First-principles data

When AgCuHgZnBr6 [C2] is calculated with DD-r2SCANH with spin-orbit coupling, the calculated electronic band gap is 2.56 eV. Measurements on YOF (R-3m) find a band gap of 7.2 eV (powder). When YOF [P2/c] is calculated with HSE, the calculated electronic band gap is 6.66 eV. We ran G0W0 with spin-orbit coupling on Rb4ZnP2 [R-3m] and found that its calculated electronic band gap is 1.95 eV. We ran HSE on Nd2O2(SO4) [C2/c] (remark: 4f levels left out) and found that its calculated electronic band gap is 6.81 eV. Experiment gives ZnS (P63mc) a band gap of 3.85 eV (4H). We ran DD-RSH-CAM with spin-orbit coupling on 4H-ZnS [P63mc] and found that its calculated electronic band gap is 4.09 eV. We ran HSE on YBiGaSbO7 [Ima2] and found that its calculated electronic band gap is 4.17 eV. We ran HSE on NaCaTi2W2Co4GeAs5 [Pm] and found that its calculated electronic band gap is 0.80 eV. When MgZnCl4 [P2_1/c] is calculated with HSE, the calculated electronic band gap is 5.95 eV. When ScHfInN [P-6m2] is calculated with r²SCAN, the calculated electronic band gap is 0.00 eV. When AuIn5S8 [F-43m] is calculated with HSE, the calculated electronic band gap is 0.61 eV. When Cu5S2Cl3 [C2] is calculated with GGA-PBEsol, the calculated electronic band gap is 0.00 eV. When Sr3In2O6 [I4/mmm] is calculated with HSE, the calculated electronic band gap is 2.26 eV. When LiCu [P6/mmm] is calculated with r²SCAN, the calculated electronic band gap is 0.00 eV. We ran HSE06+D3 on PbSb3OSe3SF [C2/m] and found that its calculated electronic band gap is 1.37 eV. We ran r²SCAN on Zr4B6S [P-6m2] and found that its calculated electronic band gap is 0.00 eV. In experiments on Ga(IO3)3 (P63), the band gap is 3.94 eV (powder, optical measurement). We ran HSE06+D3 on gallium iodate (Ga(IO3)3) [P6_3] and found that its calculated electronic band gap is 4.96 eV. We ran HSE on CaCdS2 [P3m1] and found that its calculated electronic band gap is 2.61 eV. When poly(triazine imide) (C2HN3) [P6_3/mcm] is calculated with DD-r2SCANH, the calculated electronic band gap is 5.70 eV. When ScPTe [P4/nmm] is calculated with r2SCAN+D4, the calculated electronic band gap is 0.00 eV. When LiBeN [P4/nmm] is calculated with HSE, the calculated electronic band gap is 5.01 eV. We ran r2SCAN+rVV10 on In2SnTe [I-42d] and found that its calculated electronic band gap is 0.12 eV. When CrB2P4 [P6_3/mmc] is calculated with HSE, the calculated electronic band gap is 0.53 eV. When HgGaAlGeAs4 [P222] is calculated with HSE (remark: without spin-orbit coupling), the calculated electronic band gap is 0.11 eV. When BPH2 [P3m1] is calculated with HSE, the calculated electronic band gap is 4.38 eV.